First-principles data

* AlO3Ti (space group R3c), point defect Ti_Al^×, 40-atom cell: DFT-PBEsol mean radial displacement of the defect's first coordination shell (positive outward) 0.153 angstrom, largest host-atom relaxation distance 0.175 angstrom
* (1 1 0) α-InCuSe<sub>2</sub> surface, 6.1 Å film: PET-OMat-S (machine-learned potential) surface energy 0.31 J/m²
* ordered WSi<sub>1.5</sub>Ge<sub>0.5</sub> (space group #38): SevenNet-0 (machine-learned potential) lowest zone-centre optic mode frequency (negative when imaginary) 66.56 cm-1
* AlBNP (space group P-6m2), Ti substituting for Al, under +1.5% of biaxial strain in the (0001) plane (on the ordered crystal's own axes), 8.33% Ti: PBE+D3(BJ) unit-cell parameter a 3.208 angstrom, lattice constant c 6.305 angstrom, mean distance between the dopant and its 3 nearest neighbours 1.900 angstrom, volume change per atom -2.200 %
* Hf3P2 (space group Pnma): DFT-PBEsol unit-cell parameter a 10.09 angstrom, length of lattice vector b 3.554 angstrom, lattice constant c 9.759 angstrom, volumetric mass density 11.35 g/cm^3, mean nearest-neighbor separation 2.597 angstrom, minimum atomic pair distance r<sub>min</sub> 2.576 angstrom; vs experiment: a = 10.128, b = 3.571, c = 9.868 Å (293 K, diffraction, on the paper's own axes), density = 11.1 g/cm³ (X-ray)
* α′-Ag3In (space group Pm-3m), neutral In interstitial, 32-atom cell: vdW-DF DOS within ~0.4 eV of E<sub>F</sub> 0.294 states/eV per atom
* 6H-CdI<sub>2</sub> (space group #164): hybrid DFT (HSE06) theoretical E<sub>g</sub>^dir 3.283 eV; vs experiment: CdI2 (P63mc): smallest direct gap = 3.8 eV (at an unstated temperature, by optical reflectivity, on a single crystal)
* Zr2V2GeSi (space group P4mm), neutral Ge-on-Zr antisite (5-fold site), 24-atom cell, from the pure elements: r²SCAN+rVV10 E<sub>f</sub> 3.84 eV
* Ga2Al3P5 (space group Cm): DFT (LDA) theoretical band gap E<sub>g</sub> 1.47 eV
* (1 1 0) AlGaSc<sub>2</sub>N<sub>4</sub> surface (space group #123), 10.8 Å film: hybrid DFT (HSE06) theoretical band gap E<sub>g</sub> 1.53 eV
* (1 0 1) L10 PdPt surface, 13.5 Å film: DFT-PBEsol surface energy 1.81 J/m²
* WSSe, neutral W<sub>S</sub> center in a sheet, 36-atom cell: DFT-PBEsol theoretical max. energy gap near E<sub>F</sub> 0.785 eV, theoretical occupied-unoccupied gap 0.093 eV
* W2MoS5Se, Br substituting for S (site 4 of 5) in a sheet, 1 in 15: DFT-PBEsol (remark: doubtful) VBM depth below vacuum 4.48 eV
* GaAlAs2 (space group P3m1), Pb substituting for Ga (site 2 of 3), 1 in 9: optB88-vdW (remark: doubtful: it includes the strain energy of another functional's geometry) substitutional energy 1.60 eV
* MgGeFe<sub>4</sub>O<sub>8</sub> (space group #216), neutral v<sub>O</sub> center (next to 1 Ge), 28-atom cell: WC DOS within ~0.4 eV of E<sub>F</sub> 0.459 states/eV per atom, spin polarisation in the vicinity of the Fermi level -70.58 %, total spin magnetic moment of the cell 35.99 μB, maximum atom-resolved spin moment 3.879 μB
* ordered In<sub>0.5</sub>Ga<sub>0.5</sub>S (space group #31): DFT-PBEsol mean clamped-ion dielectric constant 9.886, static refractive index n(0) averaged over directions 3.144
* Co<sub>6</sub>ZrSi<sub>2</sub>Ge<sub>4</sub> (space group #187): WC volume 12.5 Å^3/atom
* Ga<sub>3</sub>Pt<sub>2</sub> (space group #164), neutral Ga<sub>i</sub> center, 30-atom cell, Pt-rich: PET-OMat-S (machine-learned potential) E<sub>f</sub> 2.24 eV
* Al<sub>5</sub>InN<sub>6</sub> (space group #156), neutral Al<sub>In</sub> center, 48-atom cell: HSE06@PBE theoretical max. energy gap near E<sub>F</sub> 3.307 eV, theoretical occupied-unoccupied gap 3.307 eV
* (0 1 0) TiZrPb<sub>2</sub>O<sub>6</sub> surface (space group #38), 4.0 Å film: DFT-PBEsol theoretical E<sub>g</sub>^dir 1.378 eV
* (11-20) PdRb<sub>2</sub>C<sub>2</sub> surface (space group #164), 10.7 Å film: DFT-PBEsol theoretical band gap E<sub>g</sub> 1.24 eV; vs experiment: PdRb2C2 (P-3m1): optical gap = 2.77 eV (at the absorption edge's inflection point, at an unstated temperature, by diffuse reflectance, on a powder)
* (1 1 0) zinc-blende AlP surface (space group #216), 7.8 Å film: HSEsol theoretical E<sub>g</sub>^dir 2.526 eV; vs experiment: bulk AlP (F-43m): smallest direct gap = 3.6 eV (298 K, at zone centre)
* CuAu-I ordered In<sub>0.5</sub>Ga<sub>0.5</sub>As (space group #115), Ge<sub>As</sub> center, 6.25% Ge: DFT-PBE unit-cell parameter a 4.211 angstrom, lattice constant c 6.011 angstrom, mean distance between the dopant and its 4 nearest neighbours 2.551 angstrom, volume change per atom 0.075 %
* InGaCdO4 (space group R3m), neutral O vacancy (next to 3 Ga), 28-atom cell: DFT-PBEsol mean radial displacement of the defect's first coordination shell (positive outward) -0.035 angstrom, largest host-atom relaxation distance 0.135 angstrom
* (0001) β-Ge<sub>3</sub>N<sub>4</sub> surface, 6.2 Å film: DFT-PBEsol EA 5.03 eV
* Sb<sub>2</sub>S<sub>3</sub> (space group #166): PBE+D3 volume 24.4 Å^3/atom; vs experiment: Sb2S3 (Pnma): volume = 24.25 Å³/atom (diffraction)
* α-Zr (space group P63/mmc), neutral Zr interstitial, 36-atom cell: DFT (LDA) DOS within ~0.4 eV of E<sub>F</sub> 1.132 states/eV per atom
* ordered Ge<sub>2.5</sub>Si<sub>0.5</sub>N<sub>4</sub> (space group #6), neutral v<sub>N</sub> center (site 3 of 8), 28-atom cell, from the pure elements: LAK (remark: doubtful: it includes the strain energy of another functional's geometry) E<sub>f</sub> 3.11 eV
* NiPdCo (space group #107): DFT-PBE total magnetic moment per atom 0.93 μB per atom
* Si<sub>2</sub>CGe (space group #122): r²SCAN+D3(BJ) compression modulus 140 GPa
* (0 0 1) rock-salt HfC surface (space group #225), 13.8 Å film: DFT-PBEsol surface energy 1.97 J/m²; vs experiment: HfC (phase not stated): mean surface energy = 1.825 J/m² (1773 K, multiphase equilibrium)
* WNbSe<sub>2</sub>Te<sub>2</sub> (space group #156), neutral v<sub>Te</sub> center (next to 3 Nb), 24-atom cell, from the pure elements: PET-OMat-S (machine-learned potential) (remark: doubtful: it includes the strain energy of another functional's geometry) E<sub>f</sub> 1.71 eV